Calculated properties

PBEsol predicts that LuF3 in P-3m1 (+4.5% shear strain between [1-100] and [11-20]) has a lowest q = 0 optical phonon frequency ν_opt (minus sign if imaginary) of 121.2 cm-1, a one-third of the trace of the high-frequency dielectric tensor of 2.473 and a n_avg (long-wavelength limit, mean over directions) of 1.573. Experiment gives unstrained LuF3 (Pnma) an electronic permittivity of 2.453 (along c, 295 K, polarized infrared reflectance) and a refractive index of 1.525 (at 589 nm).
r2SCAN gives Sn6Cu5Au in P-3m1 a N(E) within ~0.4 eV of EF of 0.307 states/eV per atom.
PBE predicts that Hf2PbSrO6 in Fm-3m has a computed band gap of 3.17 eV.
PBE predicts that ordered AlAs0.5Sb0.5 in P-4m2 (remark: without LO-TO splitting) has a maximum zone-center phonon frequency (no LO-TO splitting) of 349 cm-1.
PBEsol gives NbTa3Li2Ag2O12 in R3 (biaxially strained by -0.8% in the (0001) plane) a computed band gap of 2.01 eV.
MACE-MPA-0 (machine-learned potential) gives Sn2GePb5 in Pmm2 (+2% biaxial strain in the (001) plane) a cell volume per atom of 38.5 Å^3/atom.
PBE+D3(BJ) predicts that ordered W0.5Mo0.5Se2 in P-6m2 has a lowest q = 0 optical phonon frequency ν_opt (minus sign if imaginary) of 28.49 cm-1, a one-third of the trace of the high-frequency dielectric tensor of 13.73 and a n_avg (long-wavelength limit, mean over directions) of 3.705.
PBE gives Bi2SnMg in R3m a mean carrier speed at the Fermi energy of 4.020 10⁵ m/s.
PBE+D3(BJ) gives ceria (CeO2) in Fm-3m (-1% uniaxial deformation along [110]) (remark: without LO-TO splitting) a maximum zone-center phonon frequency (no LO-TO splitting) of 420 cm-1. As measured, unstrained CeO2 (cubic fluorite, Fm-3m) has a highest zone-centre phonon of 464 cm⁻¹ (ceramic, 300 K, Raman scattering).
PBEsol gives ordered Ge1.5Si1.5N4 in P-6 (-1.5% uniaxial deformation along [1-100]) a strain energy per atom of 2.146 meV per atom and a stress along the uniaxial loading direction (positive for tension) of -3.630 GPa.
PBE gives ordered Sc0.5Al0.5N in P3m1 (biaxially strained by +3% in the (0001) plane) a cell parameter a of 3.441 Å, a lattice parameter c of 4.952 Å, a volumetric mass density of 3.269 g/cm^3, an avg. NN distance rNN of 1.966 Å, a shortest bond length from Al to its first coordination sphere of 1.897 Å and a longest Al bond length in the first coordination shell of 2.027 Å.
PBEsol predicts that HgNaAs3O6 in R3 has an elastic modulus C11 of 41.32 GPa, an elastic modulus C12 of 28.00 GPa, an elastic modulus C13 of 9.69 GPa, an elastic modulus C33 of 48.99 GPa and an elastic modulus C44 of 3.18 GPa.
PET-MAD-S 1.6 (machine-learned potential) gives InTlMg10 in C2 (biaxially strained by -3.6% in the (001) plane) a cell volume per atom of 21.9 Å^3/atom.
PBE+U gives Na2CoSe2O8 in C2/c a net magnetization of 0.00 μB per atom.
PBE predicts that YInO3 in R32 has a Hill shear modulus of 57.16 GPa, a Young's modulus (Voigt–Reuss–Hill average) of 151.3 GPa, an elastic modulus C11 of 242.6 GPa, an elastic modulus C12 of 123.2 GPa and an elastic modulus C13 of 98.04 GPa.
HSE03 predicts that Mn3CdLi2O8 in R-3m has a net magnetization of 0.64 μB per atom.